{"formula": "AlZn3Mg2", "sg": "No. 166", "case": "biaxially strained by +1.6% in the (0001) plane, cell otherwise fixed", "xc": "PET-OMAD-S (machine-learned potential)", "energy relative to the unstrained cell [meV/atom]": 4.022, "mean in-plane stress, positive in tension [GPa]": 2.343}
{"formula": "Pt2Ge2TeS", "sg": "P21", "case": "at 20 GPa", "xc": "r²SCAN+SOC", "volume [Å³ per atom]": 17.0}
{"formula": "SnMnCa", "sg": "No. 129", "xc": "optPBE-vdW", "volume [Å³ per atom]": 24.6, "measured": "volume 25.16 Å³/atom (diffraction)"}
{"formula": "ordered Ba0.5Ca0.5MgAu2Sn", "sg": "No. 21", "xc": "r2SCAN", "density of states within about 0.4 eV of the Fermi level [states/eV per atom]": 0.476, "highest zone-centre vibration of the computed cell [cm⁻¹]": 234.4, "energy of mixing from BaMgAu2Sn and CaMgAu2Sn in the I-4m2 structure [meV/atom]": 9.037}
{"formula": "NbTi5N6", "sg": "No. 164", "xc": "LDA", "calculated band gap [eV]": 0.00}
{"formula": "ordered TlO3Br0.5Cl0.5", "sg": "No. 160", "xc": "DD-RSH-CAM", "calculated band gap [eV]": 6.80}
{"formula": "TiGa2CaO6", "sg": "No. 146", "xc": "PBEsol", "remark": "without LO-TO splitting", "highest zone-center phonon frequency [cm⁻¹]": 681}
{"formula": "AgPdSrBa", "sg": "No. 216", "xc": "MS-PBEl", "volume [Å³ per atom]": 30.3}